Calculated properties

Crystal	Symmetry	Case	Functional	Remark	Result	observed
monoclinic SnGeSi4O12	C2, monoclinic	(001)-plane biaxial strain: -1%	HSE06@PBE	-	theoretical electronic band gap 5.5 eV	-
orthorhombic FeMnPtNi	Pmmm, orthorhombic	(001)-plane biaxial strain: +1%	PBEsol	-	longest Ni–X distance (X = first-shell neighbor) 2.607 Å; strain component in the direction normal to (001) -1.014 %	-
Zr4SSe7	-	isolated sheet, biaxial strain ε∥ = +3%	PBE	-	strain energy 17.18 meV per atom; mean in-plane stress (σxx + σyy)/2 (negative in compression) 2.080 N/m	-
rhombohedral CdTiN2	R-3m, rhombohedral	+1.6% (0001) biaxial strain, out-of-plane dimension fixed	PBEsol	-	theoretical electronic band gap 0.8 eV	-
monoclinic Nb3W3C2N4	Cm, monoclinic	-	SevenNet-0 (machine-learned potential)	-	wavenumber of the lowest-lying optical phonon at the Brillouin zone centre (negative if imaginary) 49.17 cm⁻¹	-
tetragonal Pb2ZrTiO6	I4mm, tetragonal	+1% strain applied along the [001] axis	PBE	-	V/N 14 Å^3/atom	-
hexagonal WMo3Se2Te6	P-6m2, hexagonal	+2.25% [11-20]/[1-100] shear strain	WC	-	theoretical electronic band gap 0.4 eV	-
monoclinic HfSnS4	P2/m, monoclinic	-	PBE+D3(BJ)	-	V/N 22 Å^3/atom	-
rhombohedral ZrMoCN	R3m, rhombohedral	-	LAK	-	near-Fermi-level density of states (DOS, window half-width ≈ 0.2 eV) 0.388 states/eV per atom; Fermi-surface average of vF 4.724 10⁵ m/s	-
SrZrAg2Pb2	P-62m	at 2 GPa	PBE	-	V/N 25 Å^3/atom	-
orthorhombic PbSi3C2Ge2	Amm2, orthorhombic	-	PBEsol	-	near-Fermi-level density of states (DOS, window half-width ≈ 0.2 eV) 0.248 states/eV per atom	-
tetragonal Pb5SSeTe3	I4mm, tetragonal	+1.6% strain applied along the [001] axis	GFN1-xTB (tight binding)	-	V/N 28 Å^3/atom	-
tetragonal MgCu4S5	I-4, tetragonal	-	PBEsol	-	V/N 18 Å^3/atom	-
orthorhombic Mn3SeTe2	Imm2, orthorhombic	-	SevenNet-0 (machine-learned potential)	-	V/N 30 Å^3/atom	-
rhombohedral RhAl	R-3m, rhombohedral	-	PBEsol	-	near-Fermi-level density of states (DOS, window half-width ≈ 0.2 eV) 0.695 states/eV per atom; Fermi-surface average of vF 5.305 10⁵ m/s	-
antifluorite Na2Se	Fm-3m	-	WC	-	V/N 26 Å^3/atom	volume 26.31 Å³/atom (diffraction)
Ba2AgAuP2	P-6m2	-	PBEsol	doubtful: it includes the strain energy of another functional's geometry	heat of formation -0.8 eV atom⁻¹	-
orthorhombic Cd3PAs	Cmme, orthorhombic	-	MACE-MPA-0 (machine-learned potential)	-	wavenumber of the lowest-lying optical phonon at the Brillouin zone centre (negative if imaginary) -57.29 cm⁻¹	-
orthorhombic RhTe2	Pnnm, orthorhombic	+1% strain applied along the [010] axis	PBE	-	V/N 25 Å^3/atom	unstrained RhTe2 (Pa-3): volume 22.27 Å³/atom (diffraction)
orthorhombic Cu2CoSnS4	Fmm2, orthorhombic	-	PBEsol0	-	largest local spin magnetic moment μ_spin 2.395 μ_B	-
rhombohedral Ti4Co7Ge3Si3	R3m, rhombohedral	at 4 GPa	r2SCAN	-	near-Fermi-level density of states (DOS, window half-width ≈ 0.4 eV) 0.709 states/eV per atom	-
MgZn3S3Se	R3m	+1% uniaxial strain along [1-100]	PBEsol	-	V/N 21 Å^3/atom	-
orthorhombic PtNi2	Immm, orthorhombic	-	r2SCAN+rVV10	-	near-Fermi-level density of states (DOS, window half-width ≈ 0.2 eV) 1.126 states/eV per atom; Fermi-surface average of vF 3.305 10⁵ m/s; spin polarisation of the electronic states near the Fermi level -73.05 %; largest local spin magnetic moment μ_spin 0.837 μ_B	-
tetragonal KPbAs	P4_2/mmc, tetragonal	-	optB88-vdW	-	near-Fermi-level density of states (DOS, window half-width ≈ 0.2 eV) 0.593 states/eV per atom	-